First-principles data

* monoclinic Ba2O5Y2 in C2/m: DFT-HSE06 computed direct gap E_g^dir 4.52 eV
* Ba3ScGe in P4/nmm: DFT-r2SCAN magnetization M 0.00 μ_B/atom
* CsCl-type GaNi: DFT-r2SCAN volume 11.9 Å^3/atom [experiment: volume 12.02 Å³/atom (diffraction)]
* triclinic Hf3O16V4 in P-1, treated as non-magnetic: r2SCAN+U volume 11.0 Å^3/atom